Calculated properties

AgMoFr2Cl6 (No. 225), on the lattice of Fr2MoAgBr6 | optPBE-vdW | computed Eg 0.63 eV
dizinc stannate (No. 121) | DD-r2SCANH | computed Eg 3.76 eV
Ti2PtS3Se3 (No. 156) | r2SCAN+rVV10 (remark: doubtful: the gap is so narrow that the bands may be crossed or inverted) | computed Eg 0.05 eV
K5AuI4 (C2/m) | BLYP | computed Eg 3.55 eV
strontium hafnium oxide (No. 63) | r2SCAN+D3(BJ) | computed Eg 4.58 eV [expt.: SrHfO3 (cubic perovskite, Pm-3m): band gap 6.1 eV]
CrMgCl6 (No. 148) | PBEsol+SOC | computed Eg 0.00 eV
Sn4Se3Te (No. 65), on the lattice of Pb4Se3Te | GGA-PBEsol | computed Eg 0.00 eV
gallium orthoarsenate (No. 82) | r²SCAN | computed Eg 4.44 eV
W2SiGe (No. 47) | TPSS | computed Eg 0.00 eV
HfNi6Al (P-6m2), on the lattice of HfNi6Sn | HSE12 | computed Eg 0.00 eV
SnSi3 (No. 156) | evGW@r2SCAN | computed Eg 0.61 eV
AuPt2Hf (No. 139), +1% biaxial strain in the (001) plane | HSE06 | computed Eg 0.00 eV
OsAl2 (I4/mmm) | HSE06 | computed Eg 1.01 eV
Nb3Mo3IrAl (R3) | LDA | computed Eg 0.00 eV
SnGeO4 (Pmmm), +3% uniaxial strain along [100] | DD-r2SCANH | computed Eg 3.60 eV
Co2ReTi3 (No. 123) | GGA-PBEsol | computed Eg 0.00 eV
NaC2S2 (No. 12) | LDA | computed Eg 0.97 eV
CuMg2Pt3 (No. 164) | HSEsol | computed Eg 0.00 eV
La4Ba3O9 (No. 155) | HSE06 | computed Eg 4.41 eV
Nb3W5 (No. 6) | HSEsol | computed Eg 0.00 eV
CdPb3S4 (No. 47) | MN12-SX | computed Eg 0.92 eV
Ga3InP3As (No. 160), -1% biaxial strain in the (0001) plane | GW (G₀W₀@HSE06) | computed Eg 1.47 eV
Au2HPS4 (P1) | r²SCAN | computed Eg 2.38 eV
In2Si2S3O3 (No. 1), -2% uniaxial strain along [001] | HSE06 | computed Eg 2.61 eV
wurtzite cadmium(II) selenide, -2.25% uniaxial strain along [11-20] | GGA-PBEsol | computed Eg 0.46 eV [expt.: unstrained CdSe (P63mc): band gap 1.7 eV (300 K)]
In2N (No. 186), on the lattice of Sc2N | HSE12 | computed Eg 0.00 eV
SrGaPO (P3m1), on the lattice of BaGaPO | evGW@r2SCAN | computed Eg 2.87 eV
α-germanium monotelluride (No. 160), +1% biaxial strain in the (0001) plane | HSE06 | computed Eg 0.85 eV [expt.: unstrained GeTe (distorted rock salt, R3m): band gap 0.6 eV]
Sb4S5 (No. 4), at 3 GPa | N12-SX | computed Eg 1.53 eV
Au4W (No. 166) | HISS | computed Eg 0.00 eV
Sr2ZrTiO6 (C2/m) | HSE06 | computed Eg 4.15 eV
calcium magnesium dioxide (No. 59), +2.4% biaxial strain in the (001) plane, other dimensions held | HSE06 | computed Eg 5.52 eV